MACE-MPA-0 (machine-learned potential) run on rock-salt ZrN in No. 225 finished: shear modulus (Hill average) = 127.1 GPa, Young's modulus (Hill average) = 326.0 GPa, elastic constant C11 = 482.6 GPa, elastic constant C12 = 133.6 GPa, elastic constant C44 = 102.6 GPa, Poisson's ratio (Hill average) = 0.283; vs measured: shear modulus 153 GPa (rock salt, average shear modulus), Young's modulus 510 GPa (fcc), C11 471 GPa (rock salt), C12 88 GPa (295 K, neutron scattering), C44 138 GPa (rock salt), Poisson's ratio 0.25
Stillinger-Weber (force field) run on Cd4HgS5 in No. 82 finished: shear modulus (Hill average) = 37.69 GPa, Young's modulus (Hill average) = 94.14 GPa, elastic constant C11 = 108.0 GPa, elastic constant C12 = 37.64 GPa, elastic constant C13 = 41.73 GPa, elastic constant C33 = 104.0 GPa
EAM (force field) run on Ag in No. 225 finished: shear modulus (Hill average) = 29.86 GPa, Young's modulus (Hill average) = 81.77 GPa, elastic constant C11 = 124.8 GPa, elastic constant C12 = 93.83 GPa, elastic constant C44 = 46.28 GPa, Poisson's ratio (Hill average) = 0.369; vs measured: shear modulus 30.3 GPa (fcc), Young's modulus 75.8 GPa (298 K), C11 124 GPa (single crystal, 300 K), C12 93 GPa (cubic, single crystal, 298 K, adiabatic), C44 45.3 GPa (single crystal, 298 K), Poisson's ratio 0.38 (298 K)
PET-OMat-S (machine-learned potential) run on HfZrO4 in No. 119 finished: shear modulus (Hill average) = 51.26 GPa, Young's modulus (Hill average) = 140.4 GPa, elastic constant C11 = 337.8 GPa, elastic constant C12 = 99.84 GPa, elastic constant C13 = 132.3 GPa, elastic constant C33 = 226.1 GPa